Simulation summary

GW (G₀W₀@PBEsol) predicts that trigonal GaN2Sc (P3m1) (at 3 GPa) has a calculated Eg (direct) of 3.124 eV.
GW (G₀W₀@PBE) gives hexagonal AsBa2Cl2Cs (P-6m2) a calculated Eg (direct) of 1.777 eV.
DFT (LDA) gives trigonal InN3Sc2 (P-3m1) (under uniaxial strain of +1% in the [0001] direction) a calculated Eg (direct) of 1.968 eV.
GW (G₀W₀@PBE) predicts that rock salt CaSe (Fm-3m) (under uniaxial strain of +0.75% in the [110] direction) has a calculated Eg (direct) of 4.353 eV. Experimentally, unstrained CaSe (Fm-3m) has a smallest direct gap of 4.9 eV.
HSE06+D3(BJ)-ATM gives trigonal InN3Y2 (P-3m1) (at 10 GPa) a calculated Eg (direct) of 3.025 eV.
MS2 predicts that a nanosheet of GeS4Sn (uniaxial ΔL/L0 = -1% along the in-plane direction orthogonal to a shortest lattice vector) has a calculated Eg (direct) of 1.423 eV.
DFT-PBE gives hexagonal MoSi2 (remark: doubtful: the gap is so narrow that the bands may be crossed or inverted) a calculated Eg (direct) of 0.504 eV.
HSE06@PBE predicts that tetragonal AlNbO4 (P-4m2) (at 4 GPa) has a calculated Eg (direct) of 4.290 eV.